First-principles data

Within HSE, Mg3BN3 (No. 123) (remark: without LO-TO splitting) is found to have a highest phonon wavenumber at q = 0 (without LO–TO splitting) of 1797 cm-1.

Within GGA-PBEsol, wurtzite InP is found to have a calculated smallest direct gap of 0.635 eV. In experiments on InP (P63mc), the band gap is 1.42 eV (nanostructure, 300 K, photoluminescence).

Si5Ge6C (P3m1) (+0.75% uniaxial strain along [0001]) was studied in r²SCAN, where its strain energy equals 0.668 meV atom⁻¹ and its uniaxial tensile stress (negative in compression) equals 1.448 GPa.

Within PET-MAD-S 1.6 (machine-learned potential), Hf3GeN (No. 63) is found to have a K0 of 155 GPa.

Within r²SCAN, Zr6AlCrO2 (No. 38) (external pressure of 4 GPa) is found to have a longest Zr bond length in the first coordination shell of 2.345 Å and a relative change in volume ΔV/V0 of -2.571 %.

Mn2CoIn (No. 216) (under biaxial strain of +3.6% in the (001) plane, other dimensions fixed) was studied in PBEsol+DMFT, where its calculated energy gap equals 0.00 eV.

Within PBEsol+DMFT, IrMn (No. 123) is found to have a largest screened d-shell local moment in the paramagnetic phase of 1.763 Bohr magnetons, a max. d-shell μ_inst of 2.630 Bohr magnetons and a QP mass enhancement of 3.427.

Ti3Mo2Al (P4/mmm) (at 8 GPa) was studied in v2-sregTM, where its D(E) averaged from about 0.2 eV below to about 0.2 eV above EF equals 0.999 states/eV per atom.

Within SCAN+rVV10, MgYIr4 (No. 216) is found to have an average volume per atom of 16.4 Å³/atom.

In2GaAl2N5 (No. 119) was studied in r2SCAN0, where its calculated energy gap equals 3.07 eV.

Within r²SCAN, Cd2Zn4S5Se (P3m1) is found to have a unit cell dimension a of 3.934 Å, a unit cell dimension c of 19.65 Å, a density ρ of 4.576 g cm⁻³ and an average nearest-neighbour interatomic distance of 2.394 Å.

Y6FeAs2 (P-62m) was studied in HSE, where its total magnetic moment per atom equals 0.09 μ_B/atom.

LiVSe2 (No. 160) was studied in DFT-LDA, where its average volume per atom equals 15.9 Å³/atom.

Within r²SCAN, FeCo6Sb (No. 123) is found to have a total magnetic moment per atom of 1.46 μ_B/atom.

ZnSiO3 ilmenite (+1.2% [0001] uniaxial strain) was studied in HSE, where its mean transverse strain ε_trans equals -0.183 %.

Ag7Cu (P4/mmm) (+2% biaxial strain in the (110) plane) was studied in r²SCAN, where its average volume per atom equals 16.8 Å³/atom.

Ca3MgZn3 (No. 44) was studied in GGA-PBEsol, where its ΔHf equals -0.16 eV atom⁻¹.

Within MACE-MPA-0 (machine-learned potential), Hf2WNi4Ge4 (Immm) is found to have an average volume per atom of 14.5 Å³/atom.

Within GGA-PBEsol, M-type LuTaO4 (No. 15) is found to have a direction-averaged hole mass mh (harmonic mean) of 1.788 m_0.

α-SrSi2 was studied in DFT-LDA, where its lowest zone-centre optic mode frequency (negative when imaginary) equals 62.15 cm-1.

Within GGA-PBEsol, LaIr2Zn2 (No. 139) (remark: without LO-TO splitting) is found to have a highest phonon wavenumber at q = 0 (without LO–TO splitting) of 241 cm-1.

Hf2V3Rh (No. 166) was studied in GGA-PBEsol, where its C33 equals 286.7 GPa, its C44 equals 79.17 GPa, its VRH Poisson's ratio equals 0.337, its speed of sound (longitudinal, polycrystalline) equals 5.078 km/s, its transverse sound velocity vt of the polycrystalline aggregate equals 2.517 km/s and its θD^el equals 335.6 K.

Within GGA-PBEsol, Zr6PdBi2 (No. 189) is found to have a D(E) averaged from about 0.2 eV below to about 0.2 eV above EF of 0.698 states/eV per atom, a Hill-averaged shear modulus GH of 58.47 GPa, an isotropic Young's modulus in the Voigt–Reuss–Hill (VRH) scheme of 150.3 GPa, a C11 of 194.2 GPa, a C12 of 87.89 GPa and a C13 of 81.38 GPa.

Within BLYP, PtNi7 (No. 187) (+1.5% [11-20] uniaxial strain) is found to have a total magnetic moment per atom of 0.58 μ_B/atom.